First-principles data

Q: What does LAK give for CuTi₃ (Pm3̄n) (remark: doubtful: the average over energy may be far from the value at the Fermi level itself, and can even change the other way)?
A: The density of states within about 0.2 eV of the Fermi level is 1.168 states/eV per atom.

Q: What does PBE+D3(BJ) give for As₂GeMg (I4̄2d)?
A: The mean electron effective mass is 0.06 m_e.

Q: What does HSE give for a nanosheet of In₆SSe₄Te (remark: doubtful)?
A: The ionization energy is 5.69 eV.

Task: estimate the r²SCAN result for Co₃Pd (Pmm2).
Answer: net magnetic moment 1.46 μB/atom

Task: estimate the PET-OMAD-S (machine-learned potential) result for ordered In₀.₅Al₀.₅N (R3m) (+1.6% uniaxial deformation along [0001]).
Answer: volume 13.0 Å³/atom

Task: estimate the r²SCAN result for AuV3O8 (P21/m).
Answer: largest spin moment on one atom 0.000 μB

Task: estimate the GGA-PBEsol result for Hf3Sn3N8 (R3).
Answer: shear modulus (Hill average) 27.94 GPa, Young's modulus (Hill average) 77.39 GPa, elastic constant C11 168.4 GPa, elastic constant C12 85.34 GPa and elastic constant C13 77.47 GPa

Task: estimate the GGA-PBE result for NiTe₄V (P2₁/m) (+2.4% axial strain along [010] at fixed cross-section).
Answer: density of states within about 0.4 eV of the Fermi level 0.579 states/eV per atom

Task: estimate the HSEsol result for La₂Mn₂O₃Se₂ (I4/mmm) (spin-polarized, FM).
Answer: largest spin moment on one atom 4.492 μB
As measured, La2Mn2O3Se2 (I4/mmm) has an ordered moment of 4.147 μB (for Mn, 6 K, neutron powder diffraction).

Q: What does PET-OMat-S (machine-learned potential) give for CdNiZn₂ (P4/mmm)?
A: The shear modulus (Hill average) is 22.91 GPa, the Young's modulus (Hill average) is 62.71 GPa, the elastic constant C11 is 112.4 GPa, the elastic constant C12 is 70.26 GPa, the elastic constant C13 is 73.27 GPa and the elastic constant C33 is 77.84 GPa.

Q: What does revPBE give for PbCdTe2 (R-3m) (remark: without LO-TO splitting)?
A: The highest zone-center phonon frequency is 113 cm-1.

Q: What does GGA-PBEsol give for CV2 (P-3m1) (+0.75% biaxial strain in the (0001) plane)?
A: The lowest optical phonon at the zone centre (negative if imaginary) is 222.8 cm⁻¹.

Q: What does GGA-PBE give for ordered Sc₀.₇₅Al₀.₂₅N (C2/m)?
A: The hole mass (harmonic mean over directions) is 0.405 m_e.

Q: What does PBE0 give for cubic perovskite KSnI3 (Pm-3m)?
A: The computed smallest direct gap is 1.153 eV.

Q: What does r²SCAN give for delta-H₂Ti (Fm3̄m) (-1.2% uniaxial deformation along [111])?
A: The lattice constant a is 4.415 Å, the density is 3.851 g/cm³, the mean distance to the nearest neighbour is 1.900 Å, the shortest distance from Ti to its first shell of neighbours is 1.900 Å, the longest distance from Ti to its first shell of neighbours is 1.916 Å and the mean transverse strain is 0.783 %.
In experiments on unstrained H2Ti (cubic, Fm-3m), a = 4.475 Å (300 K). In experiments on unstrained H2Ti (fcc, Fm-3m), the density is 3.75 g/cm³.

Q: What does SevenNet-0 (machine-learned potential) give for Ge₃PdPt₃Si (Pm)?
A: The bulk modulus is 136 GPa.

Task: estimate the r²SCAN result for ordered Mg₀.₅Hg₀.₅Se (R3m) (at the lattice parameters of MgHgS₂) (remark: without LO-TO splitting).
Answer: highest zone-center phonon frequency 347 cm-1

Task: estimate the GGA-PBE result for ordered Ga₀.₂Al₀.₈As (R3m).
Answer: formation energy -0.47 eV/atom

Q: What does GGA-PBE give for O₄SZn (F4̄3m)?
A: The mean electron effective mass is 0.50 m_e.

Task: estimate the GFN1-xTB (tight binding) result for MoS₄Se₂W₂ (P3m1) (+1% uniaxial deformation along [0001]).
Answer: hole mass (harmonic mean over directions) 0.835 m_e, energy relative to the unstrained cell 0.383 meV/atom and uniaxial stress, positive in tension 0.680 GPa

Task: estimate the PBE+U result for CoGd₂MnO₆ (P2₁/c).
Answer: volume 11.6 Å³/atom

Q: What does PBE+D3(BJ) give for BiCl₂LaSe₂ (P4mm)?
A: The hole mass (harmonic mean over directions) is 1.142 m_e.

Q: What does GGA-PBEsol give for a nanosheet of InSbSe₃?
A: The computed band gap is 0.00 eV.

Task: estimate the MACE-MPA-0 (machine-learned potential) result for a nanosheet of IrO₂ (in-plane ε_xx = ε_yy = +2%).
Answer: lowest optical phonon at the zone centre (negative if imaginary) 372.3 cm⁻¹

Task: estimate the PBE+D3(BJ) result for N₂SiZn (P6̄m2).
Answer: volume 11.5 Å³/atom

Task: estimate the optB88-vdW result for Au₂CdO₄Sn (P4mm) (remark: doubtful: it includes the strain energy of another functional's geometry).
Answer: formation energy -0.47 eV/atom

Task: estimate the GGA-PBE result for HgMg₃S₃Se (P3m1).
Answer: volume 25.0 Å³/atom

Task: estimate the r²SCAN result for LiInSe2 (Pna21).
Answer: computed band gap 2.19 eV
When LiInSe2 (Pna21) is measured, the band gap is 2.86 eV (orthorhombic, direct).

Q: What does GGA-PBE give for AlW (R3̄m)?
A: The density is 11.10 g/cm³, the mean distance to the nearest neighbour is 2.794 Å, the lattice constant a is 2.835 Å, the lattice constant c is 13.59 Å and the mean distance from the W site to its 12 nearest neighbours is 2.815 Å.

Task: estimate the rev-vdW-DF2 result for Ag₂CaHfSn₄ (P4/mmm).
Answer: formation energy -0.18 eV/atom

Task: estimate the GGA-PBEsol result for Y2Sc5AlN8 (P4/mmm).
Answer: shear modulus (Hill average) 144.9 GPa, Young's modulus (Hill average) 349.7 GPa, elastic constant C11 373.4 GPa, elastic constant C12 95.90 GPa, elastic constant C13 110.5 GPa and elastic constant C33 413.4 GPa

Task: estimate the r2SCAN+D3(BJ)-ATM+SOC result for AgKO (I4/mmm).
Answer: computed band gap 1.92 eV